Simulation summary

| crystal | space group | case | theory | remark | result | lab value |
|---|---|---|---|---|---|---|
| ordered Hg0.5Zn0.5S0.5Se0.5 | P3m1 | (11-20) slab, d_slab = 10.1 Å | DFT-HSE06 | - | ionisation energy 6.05 eV | - |
| Zr2Ag | I4/mmm | (001) surface, 11.9 Å film | DFT-PBEsol | - | average DOS within approximately ±0.2 eV of the Fermi level 1.359 states/eV per atom | - |
| ZrNb5CN5 | P3m1 | O replacing N (site 5 of 5), 20% O-doped | DFT-PBEsol | - | average DOS within approximately ±0.4 eV of the Fermi level 0.281 states/eV per atom | - |
| ordered Sn0.5Ge0.5O2 | F222 | - | PET-OMat-S (machine-learned potential) | - | atomic volume 12.6 Å³ per atom | - |
| ordered W0.5Mo0.5S2 | P-6m2 | - | DFT-HSE06 | - | theoretical maximum gap around the Fermi energy 1.399 eV; theoretical electronic gap between occupied and empty levels 1.399 eV | W0.5Mo0.5S2 (alloy, P63/mmc): band gap 1.4 eV (photoluminescence at ambient conditions) |
| KNi2Se2 | I4/mmm | neutral Ni vacancy, 25-atom cell | DFT-r2SCAN | - | average DOS within approximately ±0.4 eV of the Fermi level 1.023 states/eV per atom | - |
| MoSi2C3 | P3m1 | Al replacing Si (site 2 of 4), 1 in every 16 substituted | rev-vdW-DF2 | - | average DOS within approximately ±0.4 eV of the Fermi level 0.283 states/eV per atom | - |
| ordered MoSe1.75Te0.25 | P3m1 | neutral Te-on-Mo antisite (site 4 of 4), supercell size: 48 atoms | r²SCAN+rVV10 | doubtful | M_tot per cell 0.373 Bohr magnetons; maximum site-projected spin moment 0.093 Bohr magnetons | - |
| epsilon-Ag3Sn | Pmmn | (100) surface, 7.2 Å film | DFT-PBE | - | average DOS within approximately ±0.2 eV of the Fermi level 0.290 states/eV per atom | - |
| ordered Ge0.5Si0.5O2 | P21/c | (010) slab, d_slab = 6.5 Å | DFT (LDA) | - | E_vac − E_CBM 5.79 eV | - |
| Be2SiGeAs4 | I-4 | neutral As vacancy, 32-atom cell | DFT-r2SCAN | doubtful | M_tot per cell 0.984 Bohr magnetons | - |
| ordered Ge0.5SiSn0.5C | Cm | (010) slab, d_slab = 3.4 Å | PET-OMAD-S (machine-learned potential) | - | specific surface energy 1.00 J/m² | - |
| ordered Cd0.5Hg0.5Te | P3m1 | (11-20) slab, d_slab = 9.2 Å | PET-MAD-S 1.6 (machine-learned potential) | - | specific surface energy 0.21 J/m² | - |
| In2S3 | R-3m | sheet, 2 layers | DFT (LDA) | - | theoretical electronic band gap 0.63 eV | bulk In2S3 (I41/amd): band gap 2.1 eV |
| WMoSe4 | P-6m2 | neutral Se vacancy (next to 3 W), 24-atom cell | DFT-HSE06 | - | theoretical maximum gap around the Fermi energy 1.077 eV; theoretical electronic gap between occupied and empty levels 1.077 eV | Mo0.5W0.5Se2 (monolayer, P63/mmc): optical gap 1.63 eV (monolayer, 12 K, photoluminescence) |
| ordered TaW0.5Mo0.5S4 | Pmm2 | neutral S-site vacancy (next to 1 Mo and 2 Ta), 24-atom simulation cell, with respect to the elemental phases | PBE+D3(BJ) | - | ΔEf 3.25 eV | - |
| BaPt2S3 | P41212 | - | DFT-PBE | - | cell length a 6.877 angstrom; cell length c 12.43 angstrom | a = 6.765, c = 12.349 Å (diffraction) |
| K2Au2GeSe4 | Fddd | - | HSE06@PBE | - | theoretical electronic band gap 1.98 eV | - |
| TaW | - | film, in (100) orientation,, about 11 Å thick, with ruthenium in place of the outermost tungsten | DFT-PBE | - | work function 3.96 eV | - |
| HfSn3Ge2Si2O16 | C2 | - | mBJ | doubtful | hole effective mass mh* harmonically averaged over directions 7.779 m_e | - |
| ScGaN2 | P3m1 | - | PET-OMAD-S (machine-learned potential) | - | atomic volume 12.7 Å³ per atom | - |
| KCu2VSe4 | Ama2 | Co replacing Cu (site 2 of 2), 25% Co-doped | TASK | doubtful | M_tot per cell 2 Bohr magnetons; maximum site-projected spin moment 2.219 Bohr magnetons | - |
| ordered Ba0.5Sr1.5AlNbO6 | I4mm | - | rSCAN | doubtful | average electron effective mass 0.44 m_e | - |
| alpha-BeCl2 | Ibam | - | r²SCAN+D3(BJ) | doubtful | cell length a 5.144 angstrom | a = 5.285, b = 9.807, c = 5.227 Å (diffraction, on the paper's own axes) |
| rhombohedral MoS2 | - | - | DFT (LDA) | - | theoretical electronic band gap 0.69 eV | - |
| WSeTe | - | Sb replacing W in a sheet, 1 in every 12 substituted | PW91 | doubtful | M_tot per cell 1 Bohr magnetons | - |
| WSiC2 | P3m1 | (11-20) slab, d_slab = 7.7 Å | DFT-PBEsol | - | average DOS within approximately ±0.2 eV of the Fermi level 0.356 states/eV per atom | - |
| MnS | R-3m | neutral Mn-site vacancy, supercell size: 28 atoms | DFT-PBEsol | doubtful: the moment doesn't fit the electron count, so bands are partly filled on this k-mesh | theoretical maximum gap around the Fermi energy 0.350 eV; theoretical electronic gap between occupied and empty levels 0.000 eV | - |
| beta-ZrNI | - | - | r²SCAN+rVV10 | - | hole effective mass mh* harmonically averaged over directions 0.676 m_e | - |
| ordered LiIn0.5Al0.5S2 | I-4 | Ga replacing In, 1 in every 4 substituted | DFT-PBE | - | cell length a 5.672 angstrom; cell length c 10.67 angstrom; doped-site bond distance d_avg, averaged over the 4 nearest neighbours 2.332 angstrom; volumetric strain based on volume per atom -1.477 % | - |
| Ti2Cu | I4/mmm | Au replacing Cu, 20% Au-doped | DFT-PBEsol | - | average DOS within approximately ±0.4 eV of the Fermi level 0.764 states/eV per atom | - |
| ordered In0.5GaAl0.5O3 | R3 | - | PBEsol+D3(BJ) | doubtful: it includes the strain energy of another functional's geometry | ΔE_mix vs. R3 In3AlO6 and R3 Ga3AlO6 17.74 meV atom⁻¹ | - |